With GLLB-SC, we obtain for ordered Ge$_{1.5}$Si$_{1.5}$N$_{4}$ (space group Imm2) a theoretical band gap of 3.8 eV. With LAK, we obtain for tetragonal LaOCl (space group P4/nmm) a theoretical band gap of 4.7 eV. Calculations on BiAlO$_{3}$ (space group R3m) (+1.5% biaxial strain in the (0001) plane) with revPBE yield a theoretical band gap of 2.6 eV. With GFN1-xTB (tight binding), we obtain for GeSi$_{14}$C (space group P3m1) (+1.6% uniaxial strain along [11-20]) (remark: doubtful: so small a gap may close between the k-points) a theoretical band gap of 0.0 eV. Calculations on ordered Sn$_{0.5}$Ge$_{0.5}$O (space group P4/nmm) (+3% uniaxial strain along [110]) with PBE0@PBE yield a theoretical band gap of 2.4 eV. With GGA-PBE, we obtain for Zn2SSe (space group P3m1) (+1.5% uniaxial strain along [11-20]) a theoretical band gap of 1.3 eV. Calculations on In$_{2}$AlGaP$_{3}$As (space group Pmm2) (at 3 GPa) with GW (G₀W₀@PBE) yield a theoretical band gap of 1.8 eV. Calculations on cubic K$_{3}$Sb (at 4 GPa) with GW (G₀W₀@LDA) yield a theoretical band gap of 2.7 eV. When K3Sb (cubic, Fm-3m) is measured, the band gap is 1.4 eV (p-type). With HSE03, we obtain for In$_{2}$AlAs$_{3}$ (space group P3m1) a theoretical band gap of 0.9 eV. With HSE06@PBE, we obtain for LuGa$_{2}$AlO$_{6}$ (space group R3) a theoretical band gap of 5.5 eV. With HSE06@PBE, we obtain for Ge$_{2}$OF$_{2}$ (space group C2/m) (-0.5% biaxial strain in the (001) plane) a theoretical band gap of 4.0 eV. Calculations on Al$_{3}$PSb$_{2}$ (space group Imm2) (on the lattice of Ga3PSb2) with PBE0 yield a theoretical band gap of 2.2 eV. Calculations on CoNiAl$_{2}$ (space group P2$_{1}$) (at 6 GPa) with r²SCAN yield a theoretical band gap of 0.0 eV. With vdW-DF2, we obtain for LuTaO$_{4}$ (space group I$\bar{4}$m2) a theoretical band gap of 2.4 eV. Calculations on SbPO5 (space group C2/c) (+3.6% shear strain between [010] and [100]) with optB88-vdW yield a theoretical band gap of 3.0 eV. With HSE06@PBE, we obtain for HgMg$_{3}$S$_{2}$Se$_{2}$ (space group P3m1) (-1% biaxial strain in the (11-20) plane) a theoretical band gap of 2.1 eV. Calculations on monoclinic ZrO$_{2}$ with GGA-PBEsol yield a theoretical band gap of 3.6 eV. Measurements on ZrO2 (P21/c) find a band gap of 5.5 eV. Calculations on cubic perovskite SrSnO$_{3}$ with GW (G₀W₀@PBEsol) yield a theoretical band gap of 3.0 eV. As measured, SrSnO3 (Pnma) has an optical gap of 3.88 eV (298 K, direct allowed transition, undoped, UV-visible absorption). With PBEsol0, we obtain for CdMnTe$_{2}$ (space group P3m1) (at 1.5 GPa) a theoretical band gap of 2.3 eV. As measured, CdMnTe2 (alloy, F-43m) at ambient pressure has a band gap of 2.1 eV (293 K, optical absorption edge). Calculations on Ga$_{2}$NAs (space group P3m1) (-2.4% biaxial strain in the (0001) plane) with HSE06 yield a theoretical band gap of 0.0 eV. Calculations on BaPbSn$_{2}$O$_{6}$ (space group P4/mmm) (+1.6% biaxial strain in the (001) plane, other dimensions held) with HSE06@PBE yield a theoretical band gap of 2.0 eV. With LDA, we obtain for CdNiCl$_{4}$ (space group C2/m) (-1.2% uniaxial strain along [010]) a theoretical band gap of 0.8 eV. With vdW-DF2, we obtain for CuBeN (space group P21/c) a theoretical band gap of 0.8 eV. Calculations on Lu (space group P6$_{3}$/mmc) with PBEsol+SOC yield a theoretical band gap of 0.0 eV. In experiments on it, the band gap is 0 eV (a metal, no gap).